MnRh2O4 [Fd-3m] by r2SCAN+U -> computed band gap 1.31 eV
Tl3YS3 [P21/m] by hybrid DFT (HSE06) -> computed band gap 1.88 eV
Mg(IO3)2 [P21] by an optimally tuned hybrid with spin-orbit coupling -> computed band gap 6.04 eV
CuScS2 [P3m1] by hybrid DFT (HSE06) -> computed band gap 1.86 eV [measured: band gap = 2.05 eV (powder, diffuse reflection spectroscopy)]